Computed values

- KFeSe2 (C2/c): r2SCAN largest local magnetic moment (spin contribution) 3.335 Bohr magnetons; vs lab value: ordered moment 3 μB (powder, for Fe, neutron diffraction)
- CrB (Cmcm), (001) surface, 8.7 Å film: WC density of electronic states g(E) within roughly 0.2 eV on either side of the Fermi level 0.748 states/eV per atom, DOS spin polarization near E_F 13.99 %, largest local magnetic moment (spin contribution) 1.211 Bohr magnetons
- HfNbAlC (P-3m1): PBEsol density of electronic states g(E) within roughly 0.2 eV on either side of the Fermi level 0.308 states/eV per atom
- beta-Ga2O3 (C2/m): r²SCAN+D3(BJ) theoretical band-gap energy 2.61 eV; vs lab value: band gap 4.6 eV (beta, monoclinic, powder, 300 K, diffuse reflectance)
- BiSbSe2Te (R3m): HSE06 (remark: doubtful: the step to a band edge, which was taken from another method's bands, may not hold here) theoretical minimum direct energy gap 0.153 eV; vs lab value: BiSbSe2Te (alloy, R-3m): band gap 0.26 eV (5 K, onset of infrared transmittance)
- rucklidgeite (PbBi2Te4), atomically thin sheet, 1 layer: rev-vdW-DF2 mean nearest-neighbor separation 3.143 Å, thickness t measured between outermost atomic centres 11.41 Å, lattice constant a 4.441 Å
- TlInS2-II, neutral Tl vacancy defect (Vac_Tl), 28-atom cell: PBEsol theoretical largest eigenvalue gap in the neighborhood of the Fermi level 0.624 eV, theoretical highest occupied to lowest unoccupied eigenvalue gap 0.000 eV; vs lab value: undoped TlInS2 (monoclinic layered, C2/c): band gap 2.23 eV (300 K, optical measurements)
- AlGa2As3 (P3m1), (11-20) facet, 8.0 Å film: HSE06@PBE theoretical minimum direct energy gap 2.120 eV
- VSSe (P3m1): PBE+D3(BJ) volume 17.4 Å3/atom
- TiV3O8 (C2/m), substitutional Bi on the vanadium site (Bi_V) (site 2 of 2), 1 in 9: PBE (remark: doubtful: it includes the strain energy of another functional's geometry) energy of substitution 4.97 eV
- AlNbO4 (Cmc21): LDA electron effective mass m* 2.40 mₑ
- ordered Cd0.2Zn0.8Se (I-4m2), (100) facet, 4.0 Å film: PBEsol electron affinity χ 3.51 eV